DFT results

formula, symmetry, case, theory, remark, result, experiment
γ-SnF2, P41212, "ε_biax = +2% in the (001) plane, all other strains zero", PBE0@PBE, -, computed minimum direct band gap 5.608 eV, -
ZrTiCN, P4/mmm, -, r2SCAN, -, bulk modulus 260 GPa, -
PtPdGeSi, Pmc21, -, PBE+SOC, -, D(E) averaged from about 0.2 eV below to about 0.2 eV above E_F 0.254 states/eV per atom, -
InGa4AlSb6, Cm, -, PET-OMat-S (machine-learned potential), -, polycrystalline shear modulus in the Voigt-Reuss-Hill approximation 25.59 GPa; isotropic Young's modulus in the Voigt–Reuss–Hill (VRH) scheme 63.86 GPa; Voigt-Reuss-Hill Poisson ratio ν_VRH 0.248; Vickers hardness predicted by an empirical model 3.864 GPa; isotropic aggregate V_P 3.860 km/s; transverse acoustic velocity v_T in polycrystalline form 2.235 km/s, -
ordered Ba0.5Sr0.5F2, P4/mmm, "ε_biax = +2% in the (100) plane, all other strains zero", PBE, without LO-TO splitting, top zone-centre optical mode 309 cm-1, -
ordered Si0.125Ge0.875, Pmm2, applied [100]–[010] shear of +1.5%, LDA, -, lowest optical-branch frequency at the BZ center (negative for an imaginary mode) 76.96 cm-1, -
CoNi3Si4, Pm, on the lattice of PtNi3Si4, PBE, -, D(E) averaged from about 0.2 eV below to about 0.2 eV above E_F 0.327 states/eV per atom, -
InGa2Al3As6, Pm, -, PBEsol, -, ΔE_f -0.34 eV/atom, -
ordered Mg0.5Zn0.5Se, P3m1, -, PBE, -, elastic stiffness c13 31.36 GPa; elastic stiffness c33 91.51 GPa; elastic stiffness c44 16.13 GPa, -
LiMg6MnO8, P4/mmm, -, r2SCAN, -, computed VBM–CBM gap 0.00 eV, -
Y2TlP3, P-6m2, lattice fixed to that of Y2InP3, WC, -, computed VBM–CBM gap 0.00 eV, -
Mn3Ge, P63/mmc, +1.2% (10-10) biaxial strain, PBE, -, V/N 12.2 Å³ per atom, -
RbNiMo2O8, P-3m1, -, PBE+U, -, largest local magnetic moment (spin contribution) 1.720 μB, -
In2GaAlO6, P-6m2, +1.5% uniaxial strain along [0001], PBEsol, -, V/N 11.3 Å³ per atom, -
Mn6NiAlC2, P4/mmm, -, PET-OMat-S (machine-learned potential), -, V/N 11.0 Å³ per atom, -
Cs2SnI6 double perovskite, -, uniaxial strain ∥ [111]: -0.75%, PBE, -, cell parameter a 12.03 Å; crystallographic density D_x 4.370 g/cm³; average nearest-neighbor distance 3.205 Å; minimum distance from I to its nearest neighbors 2.910 Å; longest I bond length in the first coordination shell 2.910 Å; mean ε_trans 0.180 %, "unstrained Cs2SnI6 (cubic vacancy-ordered perovskite, Fm-3m): a = 11.628 Å (powder XRD)"
half-Heusler YPtBi, -, -, r2SCAN, -, V/N 25.1 Å³ per atom, -
RbO3Cl, P21/m, lattice fixed to that of KO3Cl, HSE06@PBE, -, computed VBM–CBM gap 7.16 eV, -
zinc-blende AgBr, -, +0.5% (001) biaxial strain, LDA, -, computed minimum direct band gap 0.832 eV, "unstrained AgBr (phase not stated): smallest direct gap 4.44 eV (4.2 K, exciton peak plus binding energy, optical absorption)"
Ba2SrCr2O6, I4/mmm, -, PBE+U, -, cell parameter a 4.011 Å; length of lattice vector c 20.82 Å, -
ordered PbSe0.75Te0.25, Imm2, -, PBE, doubtful: it includes the strain energy of another functional's geometry, ΔE_f -0.41 eV/atom, -
TaNbN2, Cm, -, PBEsol, without LO-TO splitting, top zone-centre optical mode 610 cm-1, -
ordered Sn0.75Si0.25O2, Cmmm, +3% (100) biaxial strain, MACE-MPA-0 (machine-learned potential), -, V/N 11.8 Å³ per atom, -
sinoite (Si2N2O), -, uniaxial strain ∥ [001]: +1%, GW (G0W0@PBE), -, computed minimum direct band gap 7.003 eV, -